With B3PW91, we obtain for Mg3Al2Se6 [R3] a calculated band gap of 3.48 eV.

With WC, we obtain for hexagonal BaO [#194] (started as wurtzite) a calculated band gap of 2.20 eV. Experimentally, BaO (Fm-3m) has a band gap of 4.2 eV (single crystal).

Calculations on tetragonal CuAl2AsSe2 [#119] with HSE06 yield a calculated band gap of 1.83 eV.

With LDA, we obtain for ReB2-type OsB2 a calculated band gap of 0.00 eV. Experimentally, OsB2 (Pmmn) has a band gap of 0 eV (a metal, no gap).

With mBEEF, we obtain for CaPtPb2O6 [Cmmm] a calculated band gap of 0.00 eV.

Calculations on tetragonal Rh3CuAl4 [#123] with HSE06 yield a calculated band gap of 0.00 eV.

With PBEsol, we obtain for orthorhombic LuSbO4 [#65] (on the lattice of ScSbO4) a calculated band gap of 1.65 eV.

With DD-RSH-CAM, we obtain for Y5InN6 [P2/m] (+1.6% biaxial strain in the (010) plane) a calculated band gap of 1.73 eV.

Calculations on Ru3As10P2 [P-1] with HSE06 yield a calculated band gap of 1.22 eV.

With HSE06, we obtain for monoclinic Zn2Si2PAs3 [#5] (+2% biaxial strain in the (001) plane) a calculated band gap of 1.71 eV.

Calculations on GaAl3As3Bi [R3m] with LDA yield a calculated band gap of 0.16 eV.

Calculations on monoclinic Lu2AlGaN4 [#12] (on the lattice of Sc2AlGaN4) with SCAN yield a calculated band gap of 1.05 eV.

With HSE06, we obtain for YScZn6 [P4/mmm] a calculated band gap of 0.00 eV.

With HSE06, we obtain for trigonal Mg3Cd3Se2Te4 [#156] (+0.5% biaxial strain in the (0001) plane) a calculated band gap of 1.76 eV.

With B1WC, we obtain for orthorhombic FrK3Br4 [#65] (on the lattice of FrRb3Br4) a calculated band gap of 5.14 eV.

With TPSSh, we obtain for monoclinic AlGa2P2Sb [#8] a calculated band gap of 1.40 eV.

With DD-PBE0, we obtain for rhombohedral Hg3Zn4Se7 [#146] (on the lattice of Cd3Zn4Se7) a calculated band gap of 0.92 eV.

With rSCAN, we obtain for PbSi5 [C2/m] (+2.4% biaxial strain in the (001) plane, other dimensions held) a calculated band gap of 0.28 eV.

Calculations on rhombohedral NaBiS2 [#166] (on the lattice of NaBiSe2) with HSE06 yield a calculated band gap of 1.90 eV. As measured, NaBiS2 (alloy, Fm-3m) has a band gap of 1.4 eV (nanostructure, optical absorption).

With HSE12, we obtain for trigonal Zr3SeTe5 [#156] a calculated band gap of 0.00 eV.

With HSE06, we obtain for β-Al2TiO5 [#63] (+2.4% uniaxial strain along [010], other dimensions held) a calculated band gap of 4.73 eV.

With HSE06+D3(BJ), we obtain for monoclinic TiZr2S2Se4 [#12] (+0.75% biaxial strain in the (010) plane) a calculated band gap of 0.86 eV.

With HISS+SOC, we obtain for monoclinic GaAlIn2Sb4 [#8] a calculated band gap of 0.82 eV.

Calculations on monoclinic Y4AsP2Se [#10] (-1.5% biaxial strain in the (001) plane) with HSE06 yield a calculated band gap of 0.00 eV.

With HSE06, we obtain for tetragonal Pt2NiIn [#123] a calculated band gap of 0.00 eV.

Calculations on HfSe3 [P21/m] with rVV10 (remark: doubtful: the gap is so narrow that the bands may be crossed or inverted) yield a calculated band gap of 0.10 eV. Experiment gives HfSe3 (P21/m) an optical gap of 1.02 eV (ZrSe3 type, diffuse reflectance spectroscopy).

With PBEsol, we obtain for monoclinic Ca5B3O9F [#8] (+1.5% uniaxial strain along [010], other dimensions held) a calculated band gap of 4.23 eV.

With HSE12, we obtain for rhombohedral BaPbSe2 [#166] a calculated band gap of 2.49 eV.

With HSE06, we obtain for monoclinic In4B2N4AsP [#8] (on the lattice of Ga4B2N4AsP) a calculated band gap of 1.09 eV.

Calculations on monoclinic HfSn2S4Se2 [#8] with LDA yield a calculated band gap of 0.24 eV.

With HSE06, we obtain for tetragonal YCo2SiAs [#107] a calculated band gap of 0.00 eV.

Calculations on triclinic Au2SbAsS4 [#1] (-1% biaxial strain in the (010) plane) with HSE06 yield a calculated band gap of 1.73 eV.